{"formula": "rocksalt tantalum carbide", "sg": "Fm-3m", "case": "-0.8% biaxial strain in the (001) plane", "observed": "unstrained TaC (Fm-3m): volume = 11.04 Å³/atom (diffraction)", "xc": "PET-OMAD-S (machine-learned potential)", "cell volume per atom [Å³ per atom]": 11}
{"formula": "cubic perovskite RbFeF3", "xc": "PET-OMat-S (machine-learned potential)", "remark": "not the ground state", "Hill shear modulus [GPa]": 24.39, "VRH Young's modulus [GPa]": 64.75}
{"formula": "Hf2TiCN2", "sg": "I4mm", "case": "-1% biaxial strain in the (001) plane", "xc": "PBEsol", "electronic density of states near the Fermi level (within about 0.2 eV) [states/eV per atom]": 0.300, "strain energy Es [meV per atom]": 4.759, "half-trace of the in-plane stress tensor (compression negative) [GPa]": -7.030}
{"formula": "PbHgSe2", "case": "2D slab, +0.75% biaxial strain in its plane", "xc": "LDA", "electron effective mass [m0]": 0.05}
{"formula": "B2NP", "sg": "Cmm2", "xc": "PBE+D3(BJ)", "a-axis lattice constant [Å]": 2.824, "b-axis length [Å]": 7.081, "lattice parameter c [Å]": 5.030, "ρ [g/cm³]": 2.199, "average nearest-neighbor distance [Å]": 1.559}
{"formula": "TiNb3O8", "sg": "P2/m", "xc": "PET-OMat-S (machine-learned potential)", "incompressibility [GPa]": 222}
{"formula": "Ga2AsBi", "sg": "P-4m2", "xc": "r2SCAN+D3(BJ)", "remark": "doubtful: it includes the strain energy of another functional's geometry", "energy difference ΔE with respect to the P3m1 phase [meV per atom]": -22.80}
{"formula": "Ti2S3Se", "case": "2D slab", "xc": "r2SCAN", "ionization energy [eV]": 5.7}
{"formula": "tungsten diarsenide", "sg": "I4/mmm", "xc": "PBE+D3(BJ)", "lowest zone-centre optic mode frequency (negative when imaginary) [cm⁻¹]": 139.4}
{"formula": "LiAl", "sg": "P4/mmm", "observed": "LiAl (Fd-3m): formation enthalpy = -48.6 kJ/mol (experimental value quoted from Barin's thermochemical tables)", "xc": "revPBE", "heat of formation [eV per atom]": -0.1}
{"formula": "InGa3Al2N6", "sg": "Cm", "case": "+2% biaxial strain in the (001) plane, other dimensions held", "xc": "PET-OMat-S+D3(BJ) (machine-learned potential)", "strain energy Es [meV per atom]": 11.52, "half-trace of the in-plane stress tensor (compression negative) [GPa]": 7.457}
{"formula": "NbWO5", "sg": "Amm2", "xc": "PET-OMAD-S (machine-learned potential)", "Debye temperature ΘD from the average sound velocity [K]": 464.8}
{"formula": "Ti2GeSi3", "sg": "C222", "case": "+1.2% uniaxial strain along [001]", "xc": "PBE", "a-axis lattice constant [Å]": 4.864, "b-axis length [Å]": 8.638, "lattice parameter c [Å]": 8.476, "ρ [g/cm³]": 4.712, "average nearest-neighbor distance [Å]": 2.569, "minimum first-shell distance around Ge [Å]": 2.576}
{"formula": "CdZnTe2", "sg": "P3m1", "case": "at 6 GPa", "xc": "PET-OMat-S+D3(BJ) (machine-learned potential)", "cell volume per atom [Å³ per atom]": 28}
{"formula": "Ge3Si7", "sg": "Cm", "case": "+1.5% shear strain between [001] and [010]", "observed": "Si0.70Ge0.30 (alloy, amorphous): optical gap = 1.5 eV (film, hydrogenated (a-Si1-xGex:H))", "xc": "GFN1-xTB (tight binding)", "calculated energy band gap [eV]": 0.4}
{"formula": "antiperovskite Ca3SnO", "sg": "Pm-3m", "case": "+1.5% uniaxial strain along [001]", "xc": "LDA", "remark": "without LO-TO splitting", "maximum zone-center phonon frequency (no LO-TO splitting) [cm⁻¹]": 332}
{"formula": "In4Ga3Sb7", "sg": "R3m", "xc": "PET-OMat-S (machine-learned potential)", "lowest zone-centre optic mode frequency (negative when imaginary) [cm⁻¹]": 19.69}
{"formula": "Nb3MoO8", "sg": "C222", "xc": "SevenNet-0 (machine-learned potential)", "remark": "doubtful: it relaxed to a cell whose proportions differ from the given one's by over 8%; without LO-TO splitting", "maximum zone-center phonon frequency (no LO-TO splitting) [cm⁻¹]": 571}
{"formula": "Cs2Sr2BrCl5", "sg": "I4/mmm", "xc": "SevenNet-0 (machine-learned potential)", "remark": "without LO-TO splitting", "maximum zone-center phonon frequency (no LO-TO splitting) [cm⁻¹]": 242}
{"formula": "Na3Cl2I", "sg": "P-3m1", "case": "+1.6% biaxial strain in the (0001) plane", "xc": "PET-MAD-S 1.6 (machine-learned potential)", "remark": "without LO-TO splitting", "maximum zone-center phonon frequency (no LO-TO splitting) [cm⁻¹]": 208}
{"formula": "L12 trinickel silicide", "case": "on the lattice of Ni3Ge", "xc": "PW91", "remark": "doubtful", "electronic density of states near the Fermi level (within about 0.2 eV) [states/eV per atom]": 0.506}
{"formula": "zirconium titanate", "sg": "Cmmm", "xc": "PET-OMAD-S (machine-learned potential)", "lowest zone-centre optic mode frequency (negative when imaginary) [cm⁻¹]": -175.6}
{"formula": "Mo2NiAl", "sg": "Fm-3m", "case": "at 6 GPa", "xc": "PBEsol", "electronic density of states near the Fermi level (within about 0.2 eV) [states/eV per atom]": 0.939, "mean magnitude of the group velocity on the Fermi surface [10⁵ m/s]": 3.168}
{"formula": "KZn4SbO3", "sg": "P-6m2", "xc": "MACE-MPA-0 (machine-learned potential)", "C44 [GPa]": 20.80}
{"formula": "Ba3HfTi2O9", "sg": "Amm2", "case": "-1.2% uniaxial strain along [001]", "xc": "PBEsol", "strain energy Es [meV per atom]": 1.372, "uniaxial stress (+ tensile, − compressive) [GPa]": -2.489}
{"formula": "BaMnZn2", "sg": "P4/mmm", "case": "no spin", "xc": "PBE", "calculated energy band gap [eV]": 0.0}
{"formula": "Pt2SeTe", "case": "2D slab", "xc": "PBEsol", "average nearest-neighbor distance [Å]": 2.579, "separation of the outermost nuclei along the surface normal [Å]": 3.560, "a-axis lattice constant [Å]": 3.846, "average Pt-site bond length (8 nearest neighbors) [Å]": 2.671}
{"formula": "Mg2Cd3Zn3O8", "sg": "P3m1", "case": "+1.2% biaxial strain in the (11-20) plane", "xc": "PBEsol", "cell volume per atom [Å³ per atom]": 14}
{"formula": "Co7NiSi8", "sg": "R3", "case": "+1.5% biaxial strain in the (0001) plane", "xc": "PBEsol", "electronic density of states near the Fermi level (within about 0.4 eV) [states/eV per atom]": 0.316, "strain energy Es [meV per atom]": 6.376, "half-trace of the in-plane stress tensor (compression negative) [GPa]": 6.351}
{"formula": "CsICl2", "sg": "R-3m", "xc": "LDA", "calculated energy band gap [eV]": 2.0}
{"formula": "wolframite-type magnesium tungstate", "observed": "band gap = 4.95 eV (77 K, excitation threshold of thermally stimulated luminescence)", "xc": "r2SCAN", "calculated energy band gap [eV]": 3.6}
{"formula": "Sc5Cr2In4", "sg": "Pbam", "xc": "PBE", "cell volume per atom [Å³ per atom]": 21}